Computed values

the (11-20) NZnZr2 surface (R-3m) (8.1 Å film) was studied in DFT-r2SCAN, where its calculated electronic band gap equals 0.00 eV. Within DFT-r2SCAN, the (010) Rh5W surface (Amm2) (5.4 Å film) is found to have a N(E) within ~0.2 eV of E_F of 1.426 states/eV per atom. Within OFR2, SrPd4Ag (F-43m) is found to have a N(E) within ~0.4 eV of E_F of 0.596 states/eV per atom. Within DFT-HSE06, the (100) Al2CaSe4 surface (I422) (11.2 Å film) is found to have an electron affinity χ of 3.12 eV. Within DFT-PBEsol, a (10-11)-oriented surface of bismuth (Bi) (P63/mmc) (7.7 Å film) (remark: doubtful) is found to have a N(E) within ~0.2 eV of E_F of 0.742 states/eV per atom. Measurements on undoped Sr2TiO4 (I4/mmm) find a band gap of 3.25 eV (powder, photoelectrochemical photocurrent spectrum). A selenium atom occupying an oxygen lattice site (next to 1 Ti) in K2NiF4-type strontium orthotitanate (5% Se) was studied in HISS, where its calculated max. energy gap near E_F equals 3.467 eV and its calculated E_LUMO − E_HOMO equals 3.467 eV. Within DFT-HSE06, the (010) GaPd2Sr2 surface (C2/c) (11.9 Å film) (remark: doubtful: it includes the strain energy of another functional's geometry) is found to have a specific surface energy of 0.82 J m⁻². Within DFT-r2SCAN, a neutral Zn-on-La antisite in La2ZnGe (Fm-3m) (32-atom cell) is found to have a mean outward relaxation of the nearest neighbours around the defect of 0.026 Å and a largest displacement of a host atom of 0.359 Å. Cu2MgSe2 (R-3m) was studied in rev-vdW-DF2 (remark: doubtful: it includes the strain energy of another functional's geometry), where its ΔE_f equals -0.46 eV/atom. GeIr2Pt6Si7 (Pm) was studied in DFT-r2SCAN, where its N(E) within ~0.4 eV of E_F equals 0.199 states/eV per atom. Sc2Sb2SeS5 (Pm) was studied in r²SCAN+D3(BJ), where its m_e* equals 0.72 mₑ. Within DFT-r2SCAN, the (10-10) Bi2PdSn3Sr3 surface (P-62m) (21.2 Å film) is found to have a calculated electronic band gap of 0.00 eV. Within rev-vdW-DF2, a gallium atom occupying a palladium lattice site in merenskyite (palladium ditelluride) (1 in 9) is found to have a ΔE_sub of 0.38 eV. Within DFT-HSE06, the (11-20) surface of Cd4ZnSeTe4 (R3m) (8.9 Å film) is found to have a calculated minimum vertical band gap of 2.196 eV. Within DFT-PBEsol, an iron atom occupying a gallium lattice site in As3GaIn3Sb (P1) (1 in 4) (remark: doubtful: the moment doesn't fit the electron count, so bands are partly filled on this k-mesh) is found to have a net μ_spin per cell of 4.481 Bohr magnetons and a largest local magnetic moment (spin contribution) of 3.117 Bohr magnetons. Within SOGGA, Hf2N4TiZr (P4/mmm) is found to have a N(E) within ~0.4 eV of E_F of 0.376 states/eV per atom. Within vdW-DF-cx, the (110) N5Ti2V2Zr surface (I4/mmm) (6.4 Å film) (remark: doubtful: it includes the strain energy of another functional's geometry) is found to have a specific surface energy of 1.64 J m⁻². the (110) HLaO surface (F-43m) (7.9 Å film) was studied in HSE12s, where its calculated electronic band gap equals 4.28 eV. Within DFT-r2SCAN, a thin (010)-oriented layer of Cu2S3Si (about 11 Å thick (on the ordered crystal's own axes), with Se for the outermost S) is found to have an electron affinity χ of 4.10 eV. NbNi2Al3 (P4/mmm) was studied in PET-OMat-S (machine-learned potential) (remark: without LO-TO splitting), where its ω_max(Γ) equals 346 cm-1. Within DFT-r2SCAN, Sc3Si5 (P-62m) is found to have a lattice constant a of 6.305 Å, a cell length c of 3.891 Å, a theoretical density of 3.413 g/cc, a mean nearest-neighbour (NN) spacing of 2.547 Å and a mean nearest-neighbour (NN) distance of silicon for a coordination number of 2 of 2.396 Å. A neutral missing bromine atom (site 1 of 3) in Br6Ge2Pb (R-3m) (36-atom cell) was studied in r²SCAN+rVV10, where its net μ_spin per cell equals 1 Bohr magnetons and its largest local magnetic moment (spin contribution) equals 0.153 Bohr magnetons. ZnMoN2 (P63/mmc) was studied in DFT-r2SCAN, where its calculated electronic band gap equals 0.48 eV. Within DFT-r2SCAN, Ba4Au3 (C2/m) is found to have a ΔE_f of -0.67 eV/atom.